In the lab, RhHf (Pm-3m) shows a formation enthalpy of -0.9929 eV/atom (experimental value quoted from Topor and Kleppa).
Q: What does AM05 give for RhHf [#221]?
A: The energy of formation is -0.8 eV per atom.

Measurements on ZrCaO3 (Pnma) find a formation enthalpy of -1765.2 kJ/mol (298 K).
Task: estimate the r2SCAN+D3 result for orthorhombic ZrCaO3.
Answer: energy of formation -3.6 eV per atom